Computed values

## Lu2PtS4 (Cmmm)
DFT (r2SCAN) results
crystal density: 7.60 g/cm³
atomization energy per atom: 5.40 eV atom⁻¹

## lanthanum iridium boride LaIr3B2 (P6/mmm, #191)
DFT (r2SCAN) results
bulk modulus K: 247 GPa

## thallium fluoride TlF (I-43m, #217)
DFT (PBE) results
magnetization M: 0.00 Bohr magnetons per atom

## lutetium yttrium copper telluride LuYCu2Te4 (P2/m, #10)
hybrid DFT (HSE06) results
theoretical energy band gap: 0.64 eV

## Gd8Mg5Ni4 (P2/m)
DFT (r2SCAN) results
maximum local moment m_max: 7.16 Bohr magnetons
saturation magnetisation μ_0M_s: 0.00 T
absolute spin polarisation at the Fermi level: 0.0 %
min(E_non-FM) − EFM: -14.4 meV per magnetic atom

## intermetallic YRh4Cd (F-43m, #216)
DFT (r2SCAN) results
cell volume per atom: 16.9 Å³ per atom

## chromium nickel arsenide Cr4NiAs5 (C2, #5)
DFT (r2SCAN) results
ΔEf: -0.33 eV atom⁻¹

## barium copper phosphide BaCu8P4 (I4/m, #87)
DFT (r2SCAN) results
cell volume per atom: 15.2 Å³ per atom
measured: volume 15.49 Å³/atom (diffraction)

## thallium mercury telluride Tl2HgTe4 (I-42d, #122), nonmagnetic calculation
r2SCAN+rVV10 results
cell volume per atom: 35.2 Å³ per atom

## LaPdCd2 (Cmcm)
DFT (PBE) results
cell volume per atom: 23.8 Å³ per atom

## lutetium iridium boride Lu5Ir3B (P63/mcm, #193)
DFT (r2SCAN) results
ΔEf: -0.64 eV atom⁻¹

## rhombohedral RbGeI3
hybrid DFT (HSE06) results
theoretical energy band gap: 1.00 eV

## La2TeBr2 (R-3m, #166)
r2SCAN+rVV10 results
ΔEf: -1.91 eV atom⁻¹

## Ag2Cu2O3 (I41/amd)
DFT (PBE) results
magnetization M: 0.00 Bohr magnetons per atom

## Rb3CrI5F (Pm)
r2SCAN+rVV10 results
crystal density: 4.29 g/cm³
atomization energy per atom: 2.97 eV atom⁻¹

## FeOCl-type TiNBr
G0W0@r2SCAN, before the exciton results
theoretical G0W0 band gap without excitonic effects: 1.52 eV